First-principles data

We ran DFT (r2SCAN) on KLaZr2O6 (I-42m) (-3.6% biaxial strain in the (001) plane) and found that its V/N is 13.3 Å3/atom. When V3Ge (Pm-3n) is measured, the volume is 13.65 Å³/atom (diffraction). When A15 V3Ge is calculated with DFT (PBE), the V/N is 13.5 Å3/atom. When RuIr (P3m1) is calculated with MACE-MPA-0 (machine-learned potential), the V/N is 14.1 Å3/atom. In the lab, SiC (P63mc) shows a volume of 10.36 Å³/atom (6-layer polytype, diffraction). When 6H-SiC (P6_3mc) is calculated with non-SCC DFTB (tight binding), the V/N is 10.5 Å3/atom. When KInHf2O6 (P4/mmm) (at 5 GPa) is calculated with PET-MAD-S 1.6 (machine-learned potential), the V/N is 13.2 Å3/atom. When ordered Hf0.5Ti0.5GeSi (C2) (+0.8% uniaxial strain along [001]) is calculated with DFT (PBE), the V/N is 16.2 Å3/atom. When YScSb4 (Amm2) is calculated with DFT (PBE), the V/N is 26.1 Å3/atom. We ran DFT (PBE) on TaW2N3 (P-62c) (+2.4% biaxial strain in the (0001) plane) and found that its V/N is 10.9 Å3/atom. When berndtite (SnS2) (P-3m1) (at 4.5 GPa) is calculated with DFT (LDA), the V/N is 19.9 Å3/atom. We ran PET-MAD-S 1.6 (machine-learned potential) on In8P7As (Cm) (-2% biaxial strain in the (010) plane) and found that its V/N is 25.4 Å3/atom. When PdPtS2 (P-3m1) is calculated with DFT (r2SCAN), the V/N is 16.6 Å3/atom. We ran MACE-MPA-0 (machine-learned potential) on Ag2TaNbO6 (Cm) (remark: doubtful) and found that its V/N is 13.1 Å3/atom. We ran DFT (PBEsol) on GaScO3 (R-3c) and found that its V/N is 11.5 Å3/atom. When ordered Ga0.5Al0.5As (P3m1) (at 1 GPa) is calculated with DFT (PBE), the V/N is 23.3 Å3/atom. When TiHfCN (R3m) is calculated with DFT (r2SCAN), the V/N is 11.0 Å3/atom. We ran PET-MAD-S 1.6+D3(BJ) (machine-learned potential) on TaIrS4 (Pmn2_1) (+1.6% biaxial strain in the (001) plane) and found that its V/N is 19.9 Å3/atom.